Calculated properties

crystal, symmetry, system, functional, remark, maximum local spin moment [Bohr magnetons], measured
manganese dioxide (MnO2), Fd-3m, -, PBEsol, not the ground state, 2.600, MnO2 (P42/mnm): ordered moment = 2.34 μB (for Mn)
Bi2FeAlO6, R-3, -, r2SCAN+rVV10, not the ground state, 4.060, -
strontium cobalt tungstate (Sr2CoWO6), P21/c, -, r²SCAN, -, 2.657, "ordered moment = 2.35 μB (powder, for Co, 4 K, neutron diffraction)"
magnesium hexafluorostannate (MgSnF6), R-3, "bismuth at the tin position (BiSn), 1 in every 4 substituted", HSE06, "doubtful: differences from other cells or methods may come from unequal k-meshes, smearings or other settings", 0.215, -